## MoO(SO4) (space group No. 2), 300 K
r2SCAN+U results
percent 4-phonon contribution to τ⁻¹ of heat-carrying phonons: 8
coherence contribution to lattice thermal conductivity in percent: 5

## Na3Mg2FeO6 (space group No. 12)
r2SCAN + spin-orbit coupling results
MAE/V: 0.0077 MJ/m³
E_MCA: 0.0059 meV per magnetic atom

## Sr4V2O4(Se2O5)(SeO3)4 (space group Fdd2), on the r2SCAN structure
G₀W₀@r2SCAN results
computed energy band gap: 5.09 eV
observed: band gap 2.66 eV (powder, UV-vis diffuse reflectance)

## Ba2MgZn4Ga3 (space group No. 115)
r2SCAN results
V_zz at the Ba nucleus: 3.76 ×10²¹ V/m²
EFG asymmetry parameter η at the Ba site: 0.29
size of the Ba NMR quadrupolar coupling C_Q: 21.5 MHz
Ba NQR frequency ν_NQR (highest line): 10.9 MHz
V_zz at the Mg nucleus: 0.26 ×10²¹ V/m²
EFG asymmetry parameter η at the Mg site: 0.00

## Rh3Au2Bi8 (space group No. 65)
r2SCAN+rVV10 results
V_zz at the Au nucleus: 3.54 ×10²¹ V/m²
EFG asymmetry parameter η at the Au site: 0.20
size of the Au NMR quadrupolar coupling C_Q: 46.8 MHz
Au NQR frequency ν_NQR (highest line): 23.6 MHz

## monolayer ZrS2 on IrTe2
r2SCAN+rVV10 results
ΔE_vac on adding the sheet: 0.363 eV

## GeSb2Se4 (space group R-3m), electrons
r2SCAN + spin-orbit coupling results
remark: The undoped crystal's own electrons and holes change the coefficient by 10 μV/K or more up to 10¹⁹ per cm³ at 600 K and up to 10¹⁹ at 900 K, and the second set's often at heavier doping and lower temperature too. Those values, of which some even have their sign reversed, hang on the gap, and on giving electrons and holes the same relaxation time. r2SCAN usually makes a gap too narrow. HSE06 gives these bands a gap of 0.30 eV
maximum PF/τ at room temperature: 16 ×10¹⁰ W/(m K² s)
maximum PF/τ at 600 K: 50 ×10¹⁰ W/(m K² s)
maximum PF/τ at 900 K: 84 ×10¹⁰ W/(m K² s)

## Ba3Co(CN)3 (space group P63/m), electrons
HSE06 + spin-orbit coupling results
maximum PF/τ at room temperature: 4.8 ×10¹⁰ W/(m K² s)
maximum PF/τ at 600 K: 14 ×10¹⁰ W/(m K² s)
maximum PF/τ at 900 K: 26 ×10¹⁰ W/(m K² s)

## Au12Ge (space group Im-3)
r2SCAN results
V_zz at the Au nucleus: 5.99 ×10²¹ V/m²
EFG asymmetry parameter η at the Au site: 0.18
size of the Au NMR quadrupolar coupling C_Q: 79.2 MHz
Au NQR frequency ν_NQR (highest line): 39.8 MHz

## Fe2Zn (space group I4/mmm)
r2SCAN + spin-orbit coupling results
Fe orbital moment for magnetization along the c axis: 0.056 μ_B
Zn orbital moment for magnetization along the c axis: -0.002 μ_B
Fe orbital magnetic moment (spin quantization axis along a): 0.053 μ_B
Zn orbital magnetic moment (spin quantization axis along a): -0.002 μ_B

## YAg contact on CdZnTe2 (001)
r2SCAN results
areal energy density of the interface: -0.94 J/m²

## AgZnAlF6 (space group No. 163), indium substitutional on zinc, under the most favorable growth conditions for the defect
r2SCAN with HSE06 band edges results
remark: further charges may be stable
defect formation energy E^f for a mid-gap Fermi level: 1.61 eV

## Ti2FeIr2AuAl2 (space group No. 115), 197Au nuclear gamma resonance (NGR) spectrum
r2SCAN results
electric quadrupole splitting at the gold nucleus: 0.57 mm/s
V_zz at the Au nucleus: 5.41 ×10²¹ V/m²
EFG asymmetry parameter η at the Au site: 0.00

## Sr2CaAg (space group No. 99)
r2SCAN results
electronic density of states at the Fermi level N(E_F): 0.48 per eV per atom
bare electronic specific heat coefficient γ: 4.52 mJ/(mol K²)

## Ni(CO3)(O2) (space group No. 1)
HSE06 results
computed energy band gap: 3.34 eV

## Sr2Hf7O16 (space group R-3), holes
HSE06 + spin-orbit coupling results
maximum PF/τ at 900 K: 19 ×10¹⁰ W/(m K² s)